Computed values

Task: estimate the r²SCAN result for rhenium replacing tungsten in scheelite-type barium tungstate (1-in-4 replacement).
Answer: a 5.659 Å, cell parameter along the c axis 12.66 Å, mean dopant-site bond length (CN = 4) 1.795 Å and volume change per atom 0.222 %

Q: What does r²SCAN give for VPd4Ni3Ge4 [P-4m2]?
A: The a is 3.606 Å and the cell parameter along the c axis is 12.90 Å.

Q: What does r²SCAN give for boron replacing carbon (site 1 of 2) in Hf4C3O [Cmmm] (1-in-12 replacement)?
A: The a is 6.563 Å, the unit-cell parameter b is 9.243 Å, the cell parameter along the c axis is 3.271 Å, the mean dopant-site bond length (CN = 6) is 2.282 Å and the volume change per atom is 0.746 %.

Task: estimate the HSE06 result for niobia (Nb2O5) [P-1].
Answer: a 3.814 Å, unit-cell parameter b 3.977 Å and cell parameter along the c axis 6.691 Å

Task: estimate the r²SCAN result for antimony replacing magnesium (site 1 of 3) in Mg3MoO6 [R3] (1-in-21 replacement).
Answer: a 5.142 Å, cell parameter along the c axis 13.86 Å, mean dopant-site bond length (CN = 6) 2.006 Å and volume change per atom 1.054 %

Task: estimate the r²SCAN result for bismuth replacing tantalum in Ba3Ta4O12 [Im-3m] (1-in-8 replacement).
Answer: a 8.213 Å, mean dopant-site bond length (CN = 6) 2.243 Å and volume change per atom 4.644 %

Q: What does HSE06 give for MgCd3S2Se2 [R3m]?
A: The a is 4.213 Å, the cell parameter along the c axis is 41.40 Å, the D_calc is 4.569 g/cc, the average nearest-neighbor distance is 2.566 Å and the smallest interatomic separation is 2.524 Å.

Task: estimate the r²SCAN result for Y4SiPTe2 [P2/m].
Answer: a 7.245 Å, unit-cell parameter b 4.182 Å and cell parameter along the c axis 7.460 Å

Q: What does HSE06 give for ordered ZnS0.75Te0.25 [R3m]?
A: The a is 3.964 Å and the cell parameter along the c axis is 77.86 Å.

Q: What does r²SCAN give for Pd substituting for Ti in B11 TiAu [P4/nmm] (1 in 16)?
A: The a is 3.334 Å, the cell parameter along the c axis is 6.056 Å, the mean dopant-site bond length (CN = 14) is 3.005 Å and the volume change per atom is -0.001 %.

Q: What does r²SCAN give for Sn2Si5C6Ge [Cm]?
A: The a is 11.15 Å, the unit-cell parameter b is 3.196 Å, the cell parameter along the c axis is 10.11 Å and the β (conventional cell) is 95.57 degrees.

Task: estimate the r²SCAN result for I substituting for S in HfZrCS [P63mc] (1 in 8).
Answer: a 3.423 Å, cell parameter along the c axis 12.28 Å, mean dopant-site bond length (CN = 6) 2.835 Å and volume change per atom 2.557 %

Task: estimate the r²SCAN result for selenium replacing phosphorus (site 3 of 3) in In2NP [Cm] (1-in-9 replacement).
Answer: a 14.35 Å, unit-cell parameter b 3.858 Å, cell parameter along the c axis 9.204 Å, mean dopant-site bond length (CN = 4) 2.662 Å and volume change per atom 1.090 %

Q: What does r²SCAN give for tungsten digermanide (WGe2) [I4/mmm]?
A: The a is 3.323 Å and the cell parameter along the c axis is 8.186 Å.
Experimentally, it has a = 3.32, c = 8.192 Å (β, C11b MoSi2-type, high-pressure synthesised phase).

Q: What does r²SCAN give for Li4NbFe3O12 [P2] (remark: not the ground state)?
A: The a is 4.817 Å, the unit-cell parameter b is 8.114 Å and the cell parameter along the c axis is 4.861 Å.

Task: estimate the r2SCAN+rVV10 result for NbW2SnS8 [P3m1].
Answer: a 3.310 Å and cell parameter along the c axis 24.64 Å

Q: What does r²SCAN give for B2 W0.5Mo0.5 [Pm-3m]?
A: The a is 3.159 Å.

Q: What does r²SCAN give for Ti5Al2C3 [R-3m]?
A: The a is 3.064 Å and the cell parameter along the c axis is 48.53 Å.
When it is measured, a = 3.064, c = 48.23 Å (powder, X-ray diffraction).

Task: estimate the r²SCAN result for Sn3Si4C3 [P1].
Answer: a 3.651 Å, unit-cell parameter b 3.653 Å and cell parameter along the c axis 15.64 Å

Task: estimate the PBEsol result for a thin (100)-oriented layer of Nb8V2Mo (with a thickness of about 8 Å, orientation given in the ordered crystal's own axes).
Answer: a 4.533 Å, unit-cell parameter b 5.311 Å, average nearest-neighbor distance 2.614 Å and thickness d from the bottommost to the topmost atom 6.088 Å

Task: estimate the r2SCAN+D3(BJ) result for silicon replacing gallium in In2GaSe3 [C2/m] (1-in-6 replacement).
Answer: a 11.33 Å, unit-cell parameter b 3.990 Å, cell parameter along the c axis 14.47 Å, mean dopant-site bond length (CN = 4) 2.478 Å and volume change per atom -1.495 %

Task: estimate the r²SCAN result for TaRh5Ga4 [P4/mmm].
Answer: a 2.940 Å and cell parameter along the c axis 16.09 Å

Task: estimate the r²SCAN result for Sc3MoN4 [P2/c].
Answer: a 5.451 Å, unit-cell parameter b 6.273 Å and cell parameter along the c axis 5.357 Å

Q: What does r²SCAN give for AuCuAl [Ama2]?
A: The a is 4.518 Å, the unit-cell parameter b is 4.639 Å and the cell parameter along the c axis is 8.224 Å.

Task: estimate the HSE06+D3 result for Ca2SCl2 [R-3m].
Answer: a 4.059 Å, cell parameter along the c axis 27.54 Å, D_calc 2.322 g/cc, average nearest-neighbor distance 2.757 Å and mean interlayer distance 9.180 Å

Q: What does r²SCAN give for silver replacing palladium in δ-Pd2Al3 [P-3m1] (8.33% Ag-doped)?
A: The a is 4.219 Å, the cell parameter along the c axis is 5.194 Å, the mean dopant-site bond length (CN = 11) is 2.741 Å and the volume change per atom is 0.765 %.

Q: What does r²SCAN give for nitrogen replacing carbon (site 5 of 7) in V2Nb3Ta2C7 [R3m] (14.3% N-doped)?
A: The a is 3.104 Å, the cell parameter along the c axis is 53.01 Å, the mean dopant-site bond length (CN = 6) is 2.204 Å and the volume change per atom is -0.400 %.

Q: What does r2SCAN+rVV10 give for antimony replacing selenium (site 2 of 5) in Nb2Mo2S3Se5 [P3m1] (1-in-15 replacement)?
A: The a is 3.352 Å, the cell parameter along the c axis is 25.43 Å, the mean dopant-site bond length (CN = 3) is 2.770 Å and the volume change per atom is 0.757 %.

Task: estimate the r²SCAN result for Zn substituting for Ga in In6Ga2PtO8 [Fm-3m] (1 in 4).
Answer: a 10.04 Å, mean dopant-site bond length (CN = 4) 2.012 Å and volume change per atom 0.334 %

Q: What does PBEsol give for substitutional calcium in gold (Au) [Fm-3m] (6.25% Ca-doped)?
A: The a is 4.113 Å, the mean dopant-site bond length (CN = 12) is 2.929 Å and the volume change per atom is 2.300 %.

Task: estimate the r²SCAN result for Cd9AlZn14O24 [P31m].
Answer: a 5.776 Å and cell parameter along the c axis 22.06 Å

Task: estimate the PBEsol result for HoFe3B2 [P6/mmm].
Answer: a 4.991 Å, cell parameter along the c axis 2.965 Å, D_calc 9.191 g/cc, average nearest-neighbor distance 2.203 Å and average distance from B to its 6 nearest neighbors 2.067 Å